DFT results

At the HSE level, a neutral Pd-on-Al antisite in Sr3Pd7Al2 (C2/m) (36-atom cell, from the pure elements) (remark: doubtful: it includes the strain energy of another functional's geometry) shows a formation energy of 1.4 eV.

According to GGA-PBEsol, Al2Pt2MgCa(10-10) surface (No. 164) (3.8 Å thick film) has a calculated band gap Eg of 0.0 eV.

At the r²SCAN+D3(BJ)+SOC level, Pd2BaGe (No. 194) shows a DOS within ~0.2 eV of EF of 0.597 states/eV per atom.

According to GGA-PBEsol, the (11-20) surface of BaTaRhO6 (P312) (10.5 Å film) (remark: doubtful) has an E_vac − E_CBM of 5.8 eV.

At the HSE level, Pt3GeBi5(10-10) surface (No. 157) (11.4 Å thick film) (remark: doubtful) shows a DOS within ~0.2 eV of EF of 0.321 states/eV per atom.

According to GGA-PBEsol, Al2Au8Y (No. 12) has a DOS within ~0.4 eV of EF of 0.276 states/eV per atom.

At the DD-r²SCANH level, lead at the silicon position (Pb_{Si}) in wurtz-stannite Cu2MgSiS4 (substituted fraction x = 1/4) shows a calculated maximum gap around the Fermi energy of 1.879 eV and a calculated ε(lowest unoccupied) − ε(highest occupied) of 1.879 eV. In the lab, undoped Cu2MgSiS4 (Pmn21) shows a band gap of 3.2 eV (powder, UV/Vis/NIR diffuse reflectance).

At the PET-MAD-S 1.6 (machine-learned potential) level, Pt3RhSc3 (No. 148) shows a formation energy of -1.2 eV/atom.

At the r²SCAN level, SnNi2Hf2(100) surface (No. 136) (10.5 Å thick film) shows an avg. NN distance rNN of 2.574 Å, a slab thickness between the outermost nuclei of 9.190 Å and a closest atom–atom distance of 2.471 Å.

At the PET-OMat-S+D3(BJ) (machine-learned potential) level, Cd4S2TeSe (I-4) shows a G_Hill of 13.89 GPa, a Hill-averaged Young's modulus of 38.24 GPa, a max. Γ phonon freq. (computed cell) of 272.8 cm-1, a mixing energy relative to Cd2SSe and Cd2STe in the I-42d structure of 4.180 meV atom⁻¹, a Poisson's ratio (Hill) of 0.376 and a polycrystalline longitudinal sound velocity of 3.637 km/s.

At the TM level, AlMo2WN4(11-20) surface (No. 156) (7.4 Å thick film) (remark: doubtful: a missing or small moment may come from starting with too little spin, or none) shows a DOS within ~0.2 eV of EF of 0.313 states/eV per atom.

According to HSE12s, Bi substituting for Se in Pd2SeS3 (P21) (1 in 4) has a DOS within ~0.4 eV of EF of 0.140 states/eV per atom.

According to r²SCAN, a neutral vacant mercury site (Va_{Hg}) (next to 1 S, 1 Se and 2 Te) in Hg4SSe2Te (No. 1) (32-atom supercell) has an average nearest-neighbor outward relaxation at the defect site of -0.305 Å and a max. displacement of host atoms of 0.429 Å.

At the HISS level, CsZnInP2 (C2/m) shows a calculated min. direct gap of 1.941 eV.

According to SevenNet-l3i5 (machine-learned potential), perovskite sodium iron trifluoride has a mean atomic volume of 13 A^3/atom. Experimentally, NaFeF3 (Cmcm) has a volume of 11.95 Å³/atom (300 K, diffraction).

According to r²SCAN+D3(BJ), a neutral Se vacancy (site 2 of 3) in TaMo2S3Se3 (Cm) (27-atom cell) has a DOS within ~0.4 eV of EF of 0.379 states/eV per atom.

According to PET-OMAD-S+D3(BJ) (machine-learned potential), Sb2ScBiSe3Te3 (No. 6) has a mean atomic volume of 27 A^3/atom.

According to TM, barium at the strontium position (Ba_{Sr}) (9-fold site) in Cu2Sr3O7 (No. 139) (substituted fraction x = 1/12) has a DOS within ~0.4 eV of EF of 0.537 states/eV per atom.

At the HSE level, Ru3Co3Ni2Al4 (P2/m) shows a magnetization M of 0.5 Bohr magnetons per atom.

At the HSE level, alpha-cristobalite beryllium fluoride(001) surface (8.3 Å thick film) shows a calculated band gap Eg of 9.0 eV.

According to SOGGA, the (100) surface of LaAg2Al2 (I4/mmm) (6.7 Å film) has a DOS within ~0.2 eV of EF of 0.770 states/eV per atom.

At the r²SCAN level, a neutral vacant niobium site (Va_{Nb}) in VNb2Ta2N5 (No. 187) (40-atom supercell) shows a DOS within ~0.4 eV of EF of 0.211 states/eV per atom.

According to r²SCAN+SOC, In substituting for Mg in MgYCu (Pbcm) (1 in 8) has an energy of substitution of -0.9 eV.

At the GGA-PBEsol level, PtTl2Cl4Br2(101) surface (No. 139) (22.8 Å thick film) shows a valence band maximum below the vacuum level of 6.5 eV.

At the r²SCAN level, TaWN2 (P3m1) shows a DOS within ~0.2 eV of EF of 0.564 states/eV per atom.

According to GGA-PBEsol, TiCoNi4Al4 (Cm) has an elastic Debye temperature θD of 529.3 K.

At the r²SCAN+D3(BJ)-ATM level, RuPdAs (F-43m) shows a DOS within ~0.4 eV of EF of 0.471 states/eV per atom.

At the r²SCAN+D3(BJ) level, a neutral vacant gallium site (Va_{Ga}) (site 2 of 2) in Ga2HgS2Se2 (No. 5) (35-atom cell, μi = μi(pure element)) (remark: doubtful: it includes the strain energy of another functional's geometry) shows a formation energy of 4.0 eV.

At the HSE level, AgKRbAs (No. 11) shows a calculated band gap Eg of 1.7 eV.

At the PET-OMat-S (machine-learned potential) level, Lu2ZrO5 (Cmcm) shows a mean atomic volume of 15 A^3/atom.

At the r²SCAN level, YLF(101) surface (No. 88) (9.3 Å thick film) (remark: doubtful: the cell's symmetry or starting geometry may have kept it from a lower structure) shows a valence band maximum below the vacuum level of 8.4 eV.

At the GGA-PBEsol level, Ti substituting for Cr in CrSbSe3 (Pnma) (1 in 8) shows an energy of substitution of -1.4 eV.